Calculated properties

[BLYP] NbTi3O8 [C2/m], +2.4% biaxial strain in the (100) plane, other dimensions held (remark: doubtful: the average over energy may be far from the value at the Fermi level itself, and can even change the other way): density of states within about 0.4 eV of the Fermi energy = 0.381 states/eV per atom
[GW (G₀W₀@PBE)] InGaN2 [P3m1], -0.5% uniaxial strain along [11-20]: calculated E_g = 0.9 eV [experiment: In0.5Ga0.5N (alloy, wurtzite, P63mc): band gap 1.75 eV (film, 295 K, optical absorption)]
[PBE] LiTlSnP2 [No. 115]: atomic volume = 27 Å^3/atom
[rev-vdW-DF2] Ti2Si3C3Sn2 [No. 160]: density of states within about 0.2 eV of the Fermi energy = 0.562 states/eV per atom, spin polarization around the Fermi energy = 25.55 %, highest spin moment of any atom = 0.210 μ_B
[HSE03] Ga4PAs3 [No. 160]: calculated E_g = 1.1 eV [experiment: Ga4PAs3 (alloy, F-43m): band gap 1.72 eV (film, photoluminescence)]
[PBEsol] AlBNAs [No. 160], -2.25% (0001) biaxial strain, out-of-plane dimension fixed (remark: without LO-TO splitting): top zone-centre optical mode = 856 1/cm
[r²SCAN+SOC] W2Se3Te, sheet: hole effective mass m_h* harmonically averaged over directions = 0.338 m0
[PBEsol] RbPb2I5 [No. 140], biaxial ε_∥ = +0.75%, (110) plane: E_strained − E_unstrained = 0.430 meV per atom, avg. in-plane stress (+ = tension) = 0.249 GPa